[PBEsol] monoclinic Pd3Ni (space group C2/c): a-axis length = 9.315 Å, b lattice parameter = 5.370 Å, c lattice constant = 4.677 Å, mass density = 11.44 g/cm^3, average nearest-neighbor distance = 2.624 Å, angle β between the conventional lattice vectors a and c = 110.3 deg
[LDA] full-Heusler LiPd2Ge, neutral Li-on-Pd antisite, 32-atom supercell, elemental reference states (remark: doubtful: it includes the strain energy of another functional's geometry): defect formation energy = 0.06 eV
[PBE0@PBE] monoclinic SiO2 (space group P21), (100) facet, 13.1 Å thick: calculated min. direct gap = 4.232 eV; vs expt.: bulk SiO2 (P42/mnm): optical gap = 8.75 eV (single crystal, 290 K, optical absorption threshold)
[revPBE+D3(BJ)] hexagonal In (space group P63/mmc): DOS within ~0.2 eV of E_F = 0.475 states/eV per atom, average Fermi velocity = 13.27 10⁵ m/s